Computed values

## tetragonal FeO (I4₁/a, tetragonal)
r2SCAN+U results
maximum local magnetic moment: 3.43 Bohr magnetons
experiment: FeO (Fm-3m): ordered moment 4.03 μB (for Fe, for the composition Fe₀.₉₉O, at 8 K, by neutron diffraction, on a powder)

## monoclinic Li₄CoO₃(O₂) (C2/m, monoclinic)
r2SCAN+U results
maximum local magnetic moment: 1.08 Bohr magnetons
lowest energy among non-FM spin configurations, referenced to FM: -5 meV per magnetic atom

## monoclinic CuCo₄O₅ (C2/m, monoclinic)
r2SCAN+U results
maximum local magnetic moment: 2.57 Bohr magnetons
J_s: 0.00 T
lowest energy among non-FM spin configurations, referenced to FM: -64 meV per magnetic atom

## MnU2O6 (C2/m)
r2SCAN+U results
maximum local magnetic moment: 4.37 Bohr magnetons
J_s: 0.72 T
lowest energy among non-FM spin configurations, referenced to FM: 1 meV per magnetic atom

## tetragonal ThV₂Si₂C (P4/mmm, tetragonal)
r2SCAN results
remark: the magnetic order is undecided
maximum local magnetic moment: 0.46 Bohr magnetons
J_s: 0.00 T
magnitude of the spin polarization at the Fermi level: 0.0 %
lowest energy among non-FM spin configurations, referenced to FM: -1 meV per magnetic atom

## rhombohedral NaFe₃(SO₄)₂(OH)₆ (R3̄m, rhombohedral)
r2SCAN+rVV10 results
remark: the magnetic order is undecided
maximum local magnetic moment: 3.94 Bohr magnetons
J_s: 0.23 T
lowest energy among non-FM spin configurations, referenced to FM: -111 meV per magnetic atom

## tetragonal CsCo₂O₄ (I4̄, tetragonal)
HSE06 results
maximum local magnetic moment: 3.03 Bohr magnetons
J_s: 0.09 T
lowest energy among non-FM spin configurations, referenced to FM: -440 meV per magnetic atom

## trigonal Mn₂Ga₂S₅ (P3̄m1, trigonal)
r2SCAN+rVV10 results
maximum local magnetic moment: 4.26 Bohr magnetons
J_s: 0.00 T
lowest energy among non-FM spin configurations, referenced to FM: -61 meV per magnetic atom

## β-MnSe
r2SCAN results
maximum local magnetic moment: 4.25 Bohr magnetons
J_s: 0.00 T
lowest energy among non-FM spin configurations, referenced to FM: -137 meV per magnetic atom

## Sr2NbMoO6 (P21/c)
r2SCAN results
maximum local magnetic moment: 1.08 Bohr magnetons
J_s: 0.00 T
magnitude of the spin polarization at the Fermi level: 4 %
lowest energy among non-FM spin configurations, referenced to FM: -253 meV per magnetic atom

## UFe4Al8 (I4/mmm)
PBE results
maximum local magnetic moment: 1.95 Bohr magnetons
J_s: 0.20 T
magnitude of the spin polarization at the Fermi level: 55 %
lowest energy among non-FM spin configurations, referenced to FM: -24 meV per magnetic atom
experiment: ordered moment 1.08 μB (single crystal, for Fe, 4.2 K, single-crystal neutron diffraction)

## BiFe2F3 (C2)
r2SCAN+U results
maximum local magnetic moment: 3.33 Bohr magnetons
J_s: 0.00 T
lowest energy among non-FM spin configurations, referenced to FM: -30 meV per magnetic atom